Computed values

compound, space group, method, remark, result, experimental value
cobalt rhodium arsenide CoRhAs, "Pnma, #62", GGA-PBEsol, -, V/N 12.8 Å³ per atom, volume 12.99 Å³/atom (diffraction)
beryllium hydride, "Pnma, #62", r²SCAN, the crystal is unstable, energy cost of H₂ loss 0.18 eV per molecule, -